Formula	Space group	System	Theory	Remark	Result	experimental value
VNbZnCdO7	P1, #1	-	AM05	-	mean electron mass 1.69 electron masses	-
PtSeTe	P3m1, #156	sheet, 1-layer	rev-vdW-DF2	-	mean distance to the nearest neighbour 2.604 Å; height between the outermost atoms 2.739 Å; lattice constant a 3.856 Å	-
L12 PdFe3	Pm-3m, #221	(111) facet, 4.3 Å thin film	GGA-PBEsol	-	density of states within about 0.2 eV of the Fermi level 1.425 states/eV per atom; spin polarisation near the Fermi level -68.26 %; largest spin moment on one atom 2.854 μB	-
Ga2CS	R3m	-	GGA-PBEsol	-	elastic Debye temperature 444.0 K	-
molybdenum mononitride	P6_3/mmc, #194	(11-20) facet, 4.3 Å thin film	AM05	-	work function 3.82 eV	MoN (phase not stated): work function 5.33 eV (capacitor top electrode material)
titanium mercury lead carbide Ti4HgPbC2	P-6m2, #187	(11-20) facet, 4.7 Å thin film	r²SCAN	doubtful: it includes the strain energy of another functional's geometry	surface energy 2.03 J/m²	-
InGa3N4	P63mc	neutral In vacancy, 32-atom cell	HSE06@PBE	doubtful	theoretical widest gap near the Fermi level 0.961 eV	InGa3N4 (alloy, P63mc): band gap 2.55 eV (film, 105 nm, 295 K, optical transmission)
Li2LuBiS4	C2/m	(010) surface, 3.8 Å film	GGA-PBEsol	-	electron affinity 2.68 eV	-
ordered In0.2Ga0.8Sb	R3m, #160	(11-20) facet, 4.4 Å thin film	GGA-PBEsol	-	electron affinity 3.89 eV	-
ordered YGa0.5Sc4.5N6	C2/m, #12	-	GGA-PBE	-	energy of mixing from YSc3N4 and GaSc3N4 in the Cmmm structure 11.15 meV/atom	-
zirconium silicide Zr3Si2	-	(100) film, about 11 Å thick, with carbon in place of the outermost silicon	GGA-PBE	-	density of states within about 0.2 eV of the Fermi level 0.745 states/eV per atom	-
ordered SnSe0.25S0.75	Pm, #6	sheet, 1-layer	rev-vdW-DF2	-	mean electron mass 0.20 electron masses	-